Simulation summary

cubic antiperovskite Ca3PbO, Cd incorporated on the Pb sublattice (Cd_Pb), site fraction 1/8 | HSEsol | largest local magnetic moment (spin contribution): 0.000 μ_B
PbMnI4 [R-3m] | optB86b-vdW+U | largest local magnetic moment (spin contribution): 4.615 μ_B
manganese zinc selenide (MnZn4Se5) [R3m, rhombohedral], (11-20) slab, film 6.1 angstroms in thickness | AM05 | largest local magnetic moment (spin contribution): 4.683 μ_B
WVS2Se2 [P3m1, trigonal] | hybrid DFT (HSE06) | largest local magnetic moment (spin contribution): 1.047 μ_B
tin chromium telluride (SnCrTe3), 2D sheet | DFT (PBE) | largest local magnetic moment (spin contribution): 2.990 μ_B
Y2SSe2 [P-6m2, hexagonal], neutral Y vacancy (V_Y) (6-fold site), -1% biaxial strain in the (0001) plane of the ordered structure, 35-atom supercell | DFT (PBE) | largest local magnetic moment (spin contribution): 0.177 μ_B
CdZnSiO4 [I2_12_12_1, orthorhombic], In incorporated on the Si sublattice (In_Si), site fraction 1/4 | PBE+D3 | largest local magnetic moment (spin contribution): 0.221 μ_B
gadolinium oxide (GdO) [F-43m, cubic], (110) slab, film 7.6 angstroms in thickness | DFT (PBE) (remark: not the ground state) | largest local magnetic moment (spin contribution): 6.771 μ_B
CuFeMn2O6 [R3] | DFT (PBEsol) | largest local magnetic moment (spin contribution): 3.333 μ_B
cesium manganese iodide (CsMnI3) [P6_3/mmc, hexagonal] | DFT (PBEsol) | largest local magnetic moment (spin contribution): 4.553 μ_B [experiment: ordered moment = 3.7 μB (powder, for Mn, neutron diffraction)]
sodium cobalt fluoride (NaCoF4) [Cmmm, orthorhombic] | WC | largest local magnetic moment (spin contribution): 3.089 μ_B
cadmium copper aluminum oxide (CdCuAl4O8) [F-43m, cubic] | DFT (PBE) | largest local magnetic moment (spin contribution): 0.597 μ_B
vanadium selenide (VSe) [P6_3/mmc, hexagonal], (11-20) slab, film 5.5 angstroms in thickness | HSE03 (remark: not the ground state) | largest local magnetic moment (spin contribution): 2.208 μ_B
Li2MnO2 [P-3m1], (0001) surface, 15.7 Å film | DFT (PBE) | largest local magnetic moment (spin contribution): 4.328 μ_B
O3-type NaCrO2 | SCAN (remark: not the ground state) | largest local magnetic moment (spin contribution): 2.855 μ_B
Na2SiO3 [Cmc2_1, orthorhombic], neutral Na vacancy (V_Na), 36-atom host supercell | DFT (PBEsol) | largest local magnetic moment (spin contribution): 0.121 μ_B
gadolinium scandium oxide (GdScO3) [Pnma, orthorhombic], (001) slab, film 5.4 angstroms in thickness | DFT (PBEsol) | largest local magnetic moment (spin contribution): 6.796 μ_B
MgNiO2 [R-3m], (11-20) surface, 6.0 Å film | DFT (LDA) | largest local magnetic moment (spin contribution): 1.425 μ_B
titanium vanadium oxide (TiVO4) [Cmmm, orthorhombic] | DFT (PBEsol) | largest local magnetic moment (spin contribution): 0.916 μ_B
FeOF [Pmn21] | PW91 | largest local magnetic moment (spin contribution): 3.477 μ_B [experiment: FeOF (P42/mnm): ordered moment = 4.8 μB (for Fe, 4.2 K)]
cadmium gallium tantalum phosphide (Cd2GaTaP4) [Pmm2, orthorhombic], Ge incorporated on the P sublattice (Ge_P) (next to 2 Cd and 2 Ta), site fraction 1/16 | DFT (PBE) | largest local magnetic moment (spin contribution): 0.280 μ_B
Cd2SSe [P3m1, trigonal], neutral Cd vacancy (V_Cd) (next to 1 S and 3 Se), 32-atom host supercell | DFT (PBEsol) | largest local magnetic moment (spin contribution): 0.019 μ_B
chromium oxide (Cr2O3) [R-3c, rhombohedral] | AM05+U | largest local magnetic moment (spin contribution): 2.977 μ_B [experiment: ordered moment = 2.8 μB (for Cr, 4.2 K)]
hafnium zirconium oxide (HfZr3O8) [Amm2, orthorhombic], neutral Zr vacancy (V_Zr) (site 2 of 2), 24-atom host supercell | DFT (PBEsol) | largest local magnetic moment (spin contribution): 0.622 μ_B
alpha-cristobalite SiO2 [P41212], neutral Si vacancy, 24-atom cell | DFT (PBE) (remark: doubtful) | largest local magnetic moment (spin contribution): 0.560 μ_B
titanium iridium bromide (TiIrBr6) [C2, monoclinic], 2D sheet, number of layers: 1 | hybrid DFT (HSE06) | largest local magnetic moment (spin contribution): 0.929 μ_B
orthorhombic CrVO4(110) surface, film 9.3 angstroms in thickness | DFT (PBE) | largest local magnetic moment (spin contribution): 1.938 μ_B
theta-Al2O3 [C2/m], Zr substituting for Al (4-fold site), 1 in 12 | DFT (LDA) (remark: doubtful) | largest local magnetic moment (spin contribution): 0.555 μ_B
GaAl5P6 [P3m1], neutral Al vacancy (site 3 of 5), 36-atom cell | PBE+D3 | largest local magnetic moment (spin contribution): 0.546 μ_B
cadmium indium tin oxide (Cd3In2SnO8) [P1, triclinic], Hg incorporated on the In sublattice (Hg_In) (7-fold site), site fraction 1/4 | DFT (PBEsol) | largest local magnetic moment (spin contribution): 0.172 μ_B
Li3FeF6 [P-31m] | DFT (LDA) | largest local magnetic moment (spin contribution): 4.107 μ_B
Ni2GeO4 [Fd-3m, cubic] | DFT (r2SCAN) (remark: doubtful) | largest local magnetic moment (spin contribution): 1.653 μ_B [experiment: ordered moment = 2.2 μB (cubic, for Ni, 4.2 K)]